CsRbCa$_2$Bi$_2$ (space group No. 99) by HSE06 hybrid DFT => Voigt–Reuss–Hill shear modulus 8.91 GPa, isotropic Young's modulus in the Voigt–Reuss–Hill (VRH) scheme 22.68 GPa, elastic stiffness c11 35.47 GPa, elastic stiffness c12 4.57 GPa, elastic stiffness c13 11.11 GPa, elastic stiffness c33 25.07 GPa
Heusler MgPd$_2$Sb, tin dopant on an antimony site (Sn$_{\mathrm{Sb}}$), substituted fraction x = 1/8 by HSE06 hybrid DFT => electronic DOS in a window of about ±0.4 eV centered on the Fermi energy 0.261 states/eV per atom
Nb$_3$S (space group No. 5), tantalum dopant on a niobium site (Ta$_{\mathrm{Nb}}$) (4-fold site), substituted fraction x = 1/24 by vdW-DF-C09 => electronic DOS in a window of about ±0.4 eV centered on the Fermi energy 0.645 states/eV per atom
NbRh$_2$Cu (space group No. 123), lithium dopant on a copper site (Li$_{\mathrm{Cu}}$), substituted fraction x = 1/8 by GGA-PBEsol => substitutional energy 0.18 eV
Co$_4$Ni$_4$CuRu$_5$ (space group No. 6) by r2SCAN meta-GGA => electronic DOS in a window of about ±0.4 eV centered on the Fermi energy 1.098 states/eV per atom, spin polarization near E$_F$ -24.85 %, largest on-site spin moment 2.028 μB
TiS$_2$I$_2$ (space group No. 2), two-dimensional (2D) nanosheet, N = 2 layers by r2SCAN meta-GGA => E$_{vac}$ − E$_{CBM}$ 5.02 eV
ZrV$_2$Ga$_4$(101) surface (space group No. 139), film thickness 8.0 Å by r2SCAN meta-GGA => electronic DOS in a window of about ±0.2 eV centered on the Fermi energy 0.741 states/eV per atom
Ag$_2$PdO$_2$ (space group No. 71) by r2SCAN meta-GGA => volume 13.6 A^3/atom [experimental value: volume = 13.56 Å³/atom (diffraction)]